crystal & symmetry & case & functional & remark & result & measured \\
\hline
In2NiSn & Fm-3m & - & PBE & - & near-Fermi-level density of states (DOS, window half-width ≈ 0.2 eV) 0.605 states/eV per atom; Fermi-surface average of vF 5.899 10⁵ m/s & - \\
Ge2Al2S5 & P-3m1 & - & LDA & - & bulk modulus B0 51 GPa & - \\
CoCu₂Pd₃In₆ & P2/m & - & PBE & - & net spin moment 0.04 μB/atom & - \\
HfZrO₄ & I4₁/a & - & r2SCAN+rVV10 & - & theoretical minimum direct band gap 4.888 eV & - \\
Nb₂MnCo₃ & P6₃/mmc & - & WC & - & near-Fermi-level density of states (DOS, window half-width ≈ 0.4 eV) 1.298 states/eV per atom; electron spin polarization in an energy window around EF 4.94 %; highest spin magnetic moment among all atomic sites 0.964 μB & - \\
VN & P6₃/mmc & -2% equibiaxial strain in (0001) & PBEsol & without LO-TO splitting & highest phonon wavenumber at q = 0 (without LO–TO splitting) 657 cm^-1 & - \\
zinc-blende CuI & - & - & GFN1-xTB (tight binding) & - & volume per atom 29.7 Å^3/atom & volume = 29.08 Å³/atom (diffraction) \\
HfCoSi & F-43m & - & r2SCAN+rVV10 & doubtful: it includes the strain energy of another functional's geometry & E_f -0.55 eV per atom & - \\